Simulation summary

Within r²SCAN+rVV10, Sr₄MnRe₃Si₄ in I-42m, no. 121 (remark: not the ground state) is found to have an average volume per atom of 24 A^3/atom.
Within PBE0, C40 chromium disilicide in P6₂22, no. 180 is found to have a calculated largest Eg near the Fermi energy of 1.922 eV and a calculated electronic gap between occupied and empty levels of 1.922 eV. In the lab, it shows a band gap of 0.35 eV.
Within PBEsol, CdHg₃S₂Te₂ in R3m, no. 160 is found to have an elastic stiffness c44 of 11.68 GPa, a Poisson's ratio (Voigt–Reuss–Hill average) of 0.366, a longitudinal sound velocity vl (polycrystalline) of 3.024 km/s, a vt (polycrystal) of 1.388 km/s and a θD from elastic constants of 150.5 K.
Within r²SCAN+rVV10, MgAg2GeS4 in I-4 is found to have a formation energy from the elements of -0.7 eV/atom.
Within HSE06, the Rb_Ba defect in Ba₃W₂O₉ in R-3c, no. 167 (1 in 6) is found to have a calculated largest Eg near the Fermi energy of 3.128 eV, a calculated electronic gap between occupied and empty levels of 2.111 eV, a net spin magnetisation per cell of 1 μ_B and a maximum site-projected spin moment of 0.784 μ_B.
Within r2SCAN, the Zn_Al defect (next to 6 Al and 8 Ni) in PtNi₂CuAl₄ in P4mm, no. 99 (1 in 16) is found to have a DOS within ~0.4 eV of EF of 0.345 states/eV per atom.
The neutral Va_Ti defect in ferrous dititanate (FeTi₂O₅) in P-1, no. 2 (32-atom cell) was studied in LDA, where its net spin magnetisation per cell equals 0.000 μ_B and its maximum site-projected spin moment equals 4.023 μ_B.
Li₄Rh₂AlGa in P-4m2, no. 115 was studied in WC, where its DOS within ~0.4 eV of EF equals 0.307 states/eV per atom.
Within DD-RSH-CAM+SOC, the neutral Ga_Al defect (next to 4 P) in Ga₃Al₃P₅As in P2, no. 3 (24-atom cell) is found to have a calculated largest Eg near the Fermi energy of 2.177 eV and a calculated electronic gap between occupied and empty levels of 2.177 eV.
The (010) surface of SrMgSn in Pnma (9.7 Å film) was studied in r2SCAN, where its average nearest-neighbour interatomic distance equals 3.032 Å, its vertical distance between the film's topmost and bottommost nuclei equals 7.408 Å and its shortest nearest-neighbor distance equals 2.871 Å.
The Zr_Sc defect in ScMnRh₂ in P4/mmm, no. 123 (1 in 8) was studied in r2SCAN, where its DOS within ~0.4 eV of EF equals 0.402 states/eV per atom, its spin polarization near the Fermi level equals 29.44 %, its net spin magnetisation per cell equals 35.91 μ_B and its maximum site-projected spin moment equals 4.061 μ_B.
Ti₆Rh₇Al₁₆ in Fm-3m, no. 225 was studied in r2SCAN, where its DOS within ~0.4 eV of EF equals 0.520 states/eV per atom.